First-principles data

* Be2Hg2STe3 (Pmm2), -3% biaxial strain in the (001) plane: hybrid DFT (HSE06) volume per atom 25.2 Å³/atom
* monoclinic In$_{4}$Se$_{5}$S (Cm), ε_[010] = +2.4%, uniaxial: HSE06+D3(BJ) computed band gap E$_{g}$ 0.93 eV
* trigonal Sc$_{2}$C (P$\bar{3}$m1), (0001) biaxial strain, ε = +1%: DFT (r2SCAN) (remark: without LO-TO splitting) highest phonon wavenumber at q = 0 (without LO–TO splitting) 459 cm^-1
* RuAlO4 (P21/c): CHGNet 0.3.0 (machine-learned potential) volume per atom 10.1 Å³/atom
* monoclinic Cs$_{5}$RbAu$_{4}$I$_{2}$ (C2/m): DFT (PBEsol) static dielectric constant 6.6
* monoclinic In$_{2}$BNAs$_{2}$ (Cm): hybrid DFT (HSE06) heat of formation -0.04 eV atom⁻¹
* PbMgSSe (P-4m2): DFT (PBEsol) heat of formation -0.75 eV atom⁻¹
* tetragonal AlAs (P4$_{2}$/mnm), ε_[110] = -2.4%, uniaxial: DFT (PBEsol) lowest zone-center optical phonon frequency (negative if imaginary) 19.62 cm^-1, average κ$_{L}$ at 300 K 20.31 W/mK, lattice contribution to the thermal conductivity normal to the c axis at 300 K 17.14 W/mK, κ$_{ph}$ ∥ c at 300 K 26.65 W/mK, mean phonon thermal conductivity κ$_{ph}$ at 300 K, excluding phonon-isotope scattering 20.31 W/mK [experiment: unstrained AlAs (F-43m): thermal conductivity 91 W/(m K) (300 K, handbook value), thermal conductivity 84 W/(m K) (bulk, approximate value); unstrained AlAs (zincblende, F-43m): thermal conductivity 0.91 W/(cm K) (300 K)]
* NbMoPt4 (Pmmm): HISS computed band gap E$_{g}$ 0.00 eV
* tetragonal CrWMo$_{2}$Pt$_{8}$ (I4/mmm): DFT (LDA) (remark: doubtful: it includes the strain energy of another functional's geometry) heat of formation -0.31 eV atom⁻¹
* hexagonal SnFe$_{3}$Ge$_{2}$ (P6/mmm), ε_[11$\bar{2}$0] = -1.5%, uniaxial: hybrid DFT (HSE06) magnetic moment 1.32 μB per atom
* tetragonal Rb$_{2}$CdF$_{2}$I$_{2}$ (I4/mmm): DFT (PBEsol) heat of formation -1.88 eV atom⁻¹
* Au2HgGeTe4 (I-42m): DFT (PBEsol) volume per atom 31.0 Å³/atom
* hexagonal CaNiCu$_{4}$ (P$\bar{6}$m2): optPBE-vdW density of electronic states g(E) within roughly 0.2 eV on either side of the Fermi level 0.379 states/eV per atom
* monoclinic Na$_{2}$Pb$_{2}$S$_{3}$ (C2/m): PET-OMAD-S (machine-learned potential) volume per atom 28.3 Å³/atom
* tetragonal YPtP$_{2}$ (I$\bar{4}$m2): SevenNet-0 (machine-learned potential) incompressibility 120 GPa
* CdSnTe2 (R-3m): rSCAN computed band gap E$_{g}$ 0.00 eV
* hexagonal IrGa (P6$_{3}$/mmc): DFT (r2SCAN) heat of formation -0.23 eV atom⁻¹ [experiment: IrGa (Pm-3m): formation enthalpy -86.6 kJ/mol (give or take 0.019, by direct synthesis calorimetry)]
* rhombohedral CdHgZn$_{2}$S$_{4}$ (R3m), ε_[11$\bar{2}$0] = -3%, uniaxial: DFT (PBEsol) volume per atom 21.8 Å³/atom
* cubic W$_{6}$GeSi (Pm$\bar{3}$): DFT (PBEsol) density of electronic states g(E) within roughly 0.2 eV on either side of the Fermi level 0.442 states/eV per atom, VRH shear modulus G 140.5 GPa, Young's modulus E in the Hill approximation 362.8 GPa, stiffness matrix element C11 538.8 GPa, stiffness matrix element C12 165.4 GPa, stiffness matrix element C44 116.0 GPa
* hexagonal Ti$_{4}$AuC$_{2}$S (P$\bar{6}$m2), keeping the V$_{4}$AuC$_{2}$S lattice: hybrid DFT (HSE06) computed band gap E$_{g}$ 0.00 eV
* K2AlTlTe4 (I-42m): hybrid DFT (HSE06) heat of formation -0.77 eV atom⁻¹
* tetragonal Ag$_{2}$Ni$_{2}$AsP (P4mm): PET-OMat-S (machine-learned potential) incompressibility 93 GPa
* CsRb2KH4 (P4/mmm): MS1 volume per atom 28.6 Å³/atom
* PbB2ZrS6 (R-3): DFT (r2SCAN) heat of formation -0.86 eV atom⁻¹
* orthorhombic Cr$_{4}$Pd (Fmmm): HSE03 volume per atom 12.0 Å³/atom
* tetragonal Cs$_{2}$HfCl$_{4}$Br$_{2}$ (I4/mmm): r2SCAN0 computed band gap E$_{g}$ 5.97 eV
* MgScCuZn (F-43m): DFT (LDA) volume per atom 15.7 Å³/atom
* tetragonal NaCu$_{2}$VSe$_{4}$ (P$\bar{4}$2m): DFT (PBEsol) (remark: doubtful) static dielectric constant 6.9
* Sr2AgO2I (R-3m): hybrid DFT (HSE06) computed smallest direct gap 3.855 eV
* hexagonal Al$_{4}$SiC$_{4}$, +1.5% equibiaxial strain in (0001), other strain components zero: hybrid DFT (HSE06) computed smallest direct gap 2.644 eV, E$_{strain}$ 7.669 meV atom⁻¹, half-trace of the in-plane stress tensor (compression negative) 7.098 GPa [experiment: unstrained Al4SiC4 (hexagonal wurtzite-type Al4SiC4, P63mc): smallest direct gap 3.2 eV (phase modulated spectroscopic ellipsometry)]
* trigonal MgHg$_{5}$Se$_{4}$Te$_{2}$ (P3m1), (0001) biaxial strain, ε = +2%: DFT (r2SCAN) E$_{strain}$ 5.910 meV atom⁻¹, half-trace of the in-plane stress tensor (compression negative) 1.504 GPa